Simulation summary

cubic antimony(III) oxide; r²SCAN+rVV10 (remark: without LO-TO splitting); highest phonon wavenumber at q = 0 (without LO–TO splitting): 720 cm^-1 [measured: Sb2O3 (Pccn): highest zone-centre phonon = 683.3 cm⁻¹ (powder, Raman)]
Cs2BiReO6 (Cm); r²SCAN (remark: without LO-TO splitting); highest phonon wavenumber at q = 0 (without LO–TO splitting): 1011 cm^-1
B2 lithium chloride; r²SCAN+rVV10 (remark: without LO-TO splitting); highest phonon wavenumber at q = 0 (without LO–TO splitting): -139 cm^-1 [measured: LiCl (Fm-3m): highest zone-centre phonon = 201 cm⁻¹ (film, far-infrared transmission)]
scandium oxyfluoride (ScOF) (#74); r²SCAN (remark: without LO-TO splitting); highest phonon wavenumber at q = 0 (without LO–TO splitting): 584 cm^-1
TiCrRu2As2 (#160); r²SCAN (remark: without LO-TO splitting); highest phonon wavenumber at q = 0 (without LO–TO splitting): 302 cm^-1
K2Dy4Cu4S9 (C2/m); r²SCAN (remark: without LO-TO splitting); highest phonon wavenumber at q = 0 (without LO–TO splitting): 335 cm^-1
TlCuZrSe3 (Cmcm); r²SCAN (remark: without LO-TO splitting); highest phonon wavenumber at q = 0 (without LO–TO splitting): 226 cm^-1
Bi4Re2O13 (P21); r²SCAN (remark: without LO-TO splitting); highest phonon wavenumber at q = 0 (without LO–TO splitting): 992 cm^-1
alpha-boron trioxide (#152); HSE (remark: without LO-TO splitting); highest phonon wavenumber at q = 0 (without LO–TO splitting): 1511 cm^-1
Sm3AuSnS7 (P63); r²SCAN (remark: without LO-TO splitting); highest phonon wavenumber at q = 0 (without LO–TO splitting): 393 cm^-1
CsNbB2O6 (#8); r²SCAN (remark: without LO-TO splitting); highest phonon wavenumber at q = 0 (without LO–TO splitting): 1370 cm^-1
Cs2BiBr5 (Pnma); r²SCAN+rVV10 (remark: without LO-TO splitting); highest phonon wavenumber at q = 0 (without LO–TO splitting): 164 cm^-1